DFT results

Mg-Sc-Pt-Cu compound MgSc₄PtCu₂ in R3̄m by r²SCAN+D3(BJ)-ATM (remark: doubtful: it includes the strain energy of another functional's geometry) → formation energy per atom -0.50 eV/atom
Zr-Au-In compound ZrAuIn in P6₃/mmc by OFR2 (remark: doubtful: it includes the strain energy of another functional's geometry) → formation energy per atom -0.47 eV/atom
Ta-Cr compound Ta₈Cr in I4/mmm by MACE-MPA-0 (machine-learned potential) → formation energy per atom 0.02 eV/atom
titanium niobium germanide (Ti₄NbGe₃) in I4/mcm by rev-vdW-DF2 (remark: doubtful: it includes the strain energy of another functional's geometry) → formation energy per atom -0.59 eV/atom
La-Au-Al compound LaAuAl₆ in P4/mmm by WC (remark: doubtful: it includes the strain energy of another functional's geometry) → formation energy per atom -0.37 eV/atom
LaRu2B2 in Fddd by PET-OMAD-S (machine-learned potential) → formation energy per atom -0.46 eV/atom
AgCu2Sn4 in R-3m by PBEsol → formation energy per atom -0.03 eV/atom
Mo-Ru-Al compound MoRu₂Al in P4/mmm by r2SCAN → formation energy per atom -0.40 eV/atom
Au₄Cs₆KP₄Rb in Cm by HSE06 → formation energy per atom -0.48 eV/atom
magnesium palladium phosphide (MgPd₃P) in P2₁/m by SOGGA (remark: doubtful: it includes the strain energy of another functional's geometry) → formation energy per atom -0.59 eV/atom
SnTiNb2S8 in Cm, sheet, 1 layer by r²SCAN+D3(BJ) → formation energy per atom -1.05 eV/atom
rubidium manganese chromium sulfide (RbMn₃Cr₂S₈) in C2/m by SOGGA11 (remark: doubtful: it includes the strain energy of another functional's geometry) → formation energy per atom -0.62 eV/atom
Pd-Cd-Ga compound Pd₈Cd₃Ga in P1 by optPBE-vdW (remark: doubtful: it includes the strain energy of another functional's geometry) → formation energy per atom -0.36 eV/atom
Sc-Sn-Bi compound Sc₄SnBi in Imma by r2SCAN → formation energy per atom -0.68 eV/atom
V-Ir compound VIr₈ in I4/mmm by r²SCAN-L (remark: doubtful: it includes the strain energy of another functional's geometry) → formation energy per atom -0.20 eV/atom
NiBi3 in Pnma by MACE-MPA-0 (machine-learned potential) → formation energy per atom -0.05 eV/atom [experiment: formation enthalpy = -8.001 kJ/mol (298.15 K, solution calorimetry in liquid Bi)]
CrP4 in C2/c by HSE06 (remark: doubtful: it includes the strain energy of another functional's geometry) → formation energy per atom -0.18 eV/atom
niobium vanadium indium carbide (NbVInC) in P3̄m1 by PBEsol → formation energy per atom -0.46 eV/atom
Hf8C2N3 in C2/m by HSE06 (remark: doubtful: it includes the strain energy of another functional's geometry) → formation energy per atom -1.15 eV/atom
PbCd7S8 in Amm2 by r2SCAN → formation energy per atom -0.76 eV/atom
Ga2GeSe in I-42d by mBEEF → formation energy per atom -0.28 eV/atom
magnesium manganese selenide (Mg₂MnSe₃) in Imm2 by HSE06 (remark: not the ground state) → formation energy per atom -1.30 eV/atom
GaHgITe in P3m1 by PET-OMat-S+D3(BJ) (machine-learned potential) → formation energy per atom -0.39 eV/atom
SnGeS2Se2 in Cm, sheet, 1 layer by PBEsol+D3(BJ) (remark: doubtful: it includes the strain energy of another functional's geometry) → formation energy per atom -0.23 eV/atom
Ge₂SnTe₄ in C2/m by MS1 (remark: doubtful: it includes the strain energy of another functional's geometry) → formation energy per atom -0.06 eV/atom
Y-Sc-Ag-Hg compound Y₂Sc₂Ag₇Hg in P1 by r2SCAN (remark: doubtful: it includes the strain energy of another functional's geometry) → formation energy per atom -0.32 eV/atom
Li₂O₆TeTi in R3 by r2SCAN → formation energy per atom -2.24 eV/atom
Ge₂SiTi₃Zr₃ in P6̄2m by MS-B86bl (remark: doubtful: it includes the strain energy of another functional's geometry) → formation energy per atom -0.83 eV/atom
La-Pd-Ni-Sn compound La₃Pd₂NiSn₃ in P6̄2m by HSE06 (remark: doubtful: it includes the strain energy of another functional's geometry) → formation energy per atom -0.99 eV/atom
Zr-Ag-Zn compound Zr₄AgZn in P4/mmm by HSE06 (remark: doubtful: it includes the strain energy of another functional's geometry) → formation energy per atom -0.16 eV/atom
tantalum niobium vanadium oxide (TaNbVO₆) in Cm by HSE06 → formation energy per atom -2.81 eV/atom
IrP2 in P21/c by r2SCAN → formation energy per atom -0.83 eV/atom